{"formula": "Sc5AlN6", "sg": "No. 12", "xc": "PBE", "shortest distance from N to its first shell of neighbours [Å]": 2.168, "longest distance from N to its first shell of neighbours [Å]": 2.317}
{"formula": "GaP", "case": "ε_biax = -1.2% in the (001) plane", "xc": "RPBE+D3", "remark": "doubtful", "electron effective mass [m_e]": 0.31, "experimental value": "unstrained GaP (F-43m): electron mass 0.35 m_e (298 K)"}
{"formula": "SnSiGeO6", "sg": "No. 1", "xc": "LDA", "electron effective mass [m_e]": 0.47}
{"formula": "4H-Si", "sg": "No. 194", "xc": "GFN1-xTB (tight binding)", "volume [Å³/atom]": 22.0, "experimental value": "Si (Fd-3m): volume 20.02 Å³/atom (diffraction)"}
{"formula": "In3AlGa2Se6", "case": "two-dimensional (2D) nanosheet, in-plane ε_xx = ε_yy = +1.2%", "xc": "GLLB-SC", "hole mass (harmonic mean over directions) [m_e]": 2.941}
{"formula": "WSnS2Se2", "sg": "No. 156", "xc": "r2SCAN+rVV10", "density of states within about 0.2 eV of the Fermi level [states/eV per atom]": 0.209}
{"formula": "CsRbPb2Br6", "sg": "P4/mmm", "xc": "PET-MAD-S 1.6 (machine-learned potential)", "volume [Å³/atom]": 41.6}
{"formula": "MnGa4O7", "sg": "No. 63", "xc": "PBE+U", "lattice constant a [Å]": 13.27, "lattice constant b [Å]": 7.716, "lattice constant c [Å]": 6.225}